A neutral As vacancy in chalcopyrite MgSiAs2 in I-42d (32-atom cell) was studied in HSE06+D3(BJ), where its calculated widest gap near the Fermi level equals 0.449 eV, its calculated gap between filled and empty levels equals 0.269 eV, its net spin moment of the cell equals 0.998 μB and its largest spin moment on one atom equals 0.114 μB. Experimentally, undoped MgSiAs2 (I-42d) has a band gap of 1.83 eV. Within PBE+D3(BJ), Ge3N4 in I-43d is found to have a calculated widest gap near the Fermi level of 1.713 eV and a calculated gap between filled and empty levels of 1.713 eV. The V(O)^{0} defect (site 3 of 8) in Zn7MgO8 in Pm (calculated in a cell of 32 atoms) was studied in PBE+D3(BJ), where its calculated widest gap near the Fermi level equals 1.599 eV and its calculated gap between filled and empty levels equals 1.599 eV. The Cd(Ga) defect (site 1 of 3) in Al2Ga3As5 in Cm (substituted fraction x = 1/9) was studied in SCAN (remark: doubtful), where its calculated widest gap near the Fermi level equals 0.657 eV. Measurements on Al0.40Ga0.60As (alloy, F-43m) find a band gap of 1.92 eV (film, 296 K, band-edge photoluminescence peak energy, composition by AES). The V(Cd)^{0} defect in cubic CdRbF3 in Pm-3m (calculated in a cell of 40 atoms) was studied in HSE06, where its calculated widest gap near the Fermi level equals 4.917 eV, its calculated gap between filled and empty levels equals 0.020 eV and its largest spin moment on one atom equals 0.158 μB. Ga3AlP3As in Amm2 was studied in HSE06@PBE, where its calculated widest gap near the Fermi level equals 2.038 eV and its calculated gap between filled and empty levels equals 2.038 eV. Within r2SCAN+rVV10, HfTiCl8 in P2 is found to have a calculated widest gap near the Fermi level of 2.635 eV and a calculated gap between filled and empty levels of 2.635 eV. Within PBE, the S(Li)^{0} defect (site 2 of 4) in LiNaS2 in P3m1 (calculated in a cell of 48 atoms) is found to have a calculated widest gap near the Fermi level of 0.689 eV and a calculated gap between filled and empty levels of 0.000 eV.